Task: estimate the DFT-PBE result for InNaO (space group P4/mmm) (+1.5% biaxial strain in the (001) plane).
Answer: volume 18 Å³/atom

Task: estimate the DFT-PBE result for Ge3Si3N8 (space group Pm) (uniaxial strain ∥ [100]: +1%, transverse dimensions constant).
Answer: mean distance to the nearest neighbour 1.785 Å, shortest distance from Si to its first shell of neighbours 1.746 Å and longest distance from Si to its first shell of neighbours 1.798 Å

Task: estimate the PBE+D3(BJ) result for WMo2ReS8 (space group P3m1) (ε_biax = -1% in the (0001) plane).
Answer: net moment 0.0 μB/atom

Task: estimate the DFT-PBE result for a two-dimensional (2D) nanosheet of NiO (under an in-plane biaxial strain of +2%).
Answer: work function 5.0 eV

Q: What does DFT-r2SCAN give for Zr5C2N3 (space group C2/m) (-0.75% uniaxial strain parallel to [100])?
A: The density of states within about 0.2 eV of the Fermi level is 0.264 states/eV per atom, the energy relative to the unstrained cell is 1.003 meV/atom and the uniaxial stress, positive in tension is -3.331 GPa.

Task: estimate the HSE06@PBE result for MgO2 (space group R-3m).
Answer: computed smallest direct gap 4.553 eV
When MgO2 (Pa-3) is measured, the optical gap is 4.41 eV (nanostructure, UV-Vis absorption).

Task: estimate the DFT-PBE result for baddeleyite-type HfO2.
Answer: longest distance from Hf to its first shell of neighbours 2.261 Å

Task: estimate the DFT-r2SCAN result for Sc2Mn2N3Cl3 (space group P-6m2).
Answer: density of states within about 0.2 eV of the Fermi level 0.136 states/eV per atom, spin polarisation near the Fermi level 40.65 % and largest spin moment on one atom 3.727 μB